At the DFT-LDA level, tetragonal TeSe3 (P4/mmm) (+1.6% strain along the [001] axis, no transverse cell relaxation) (remark: without LO-TO splitting) shows a highest Γ-point phonon frequency of 172 cm-1.
Measurements on LaSO (Cmce) find an optical gap of 2.56 eV (the onset of absorption within the sulphur pairs, at an unstated temperature, by diffuse reflectance, on a powder). At the HSE06@PBE level, orthorhombic LaSO (Cmce) ((001) biaxial strain, ε = -2.25%) shows a calculated VBM–CBM gap of 2.62 eV.
Measurements on CoGe (P213) find a = 4.637 Å (FeSi type (B20)). Measurements on CoGe (Ni3Sn4 type, C2/m) find a density of 8.24 g/cm³ (pycnometric). At the GGA-PBEsol level, B20 cobalt monogermanide (P2_13) shows a lattice parameter a of 4.575 angstrom, a volumetric mass density of 9.123 g/cc, a mean distance to the closest neighbouring atom of 2.366 angstrom and a shortest interatomic distance involving Co of 2.366 angstrom.
According to r²SCAN, orthorhombic In3P2As (Pmm2) ((001) biaxial strain, ε = -2%) has a longest center-to-vertex distance in the As coordination polyhedron of 2.616 angstrom and a lattice strain Δd/d_0 of the (001) planes of 2.132 %.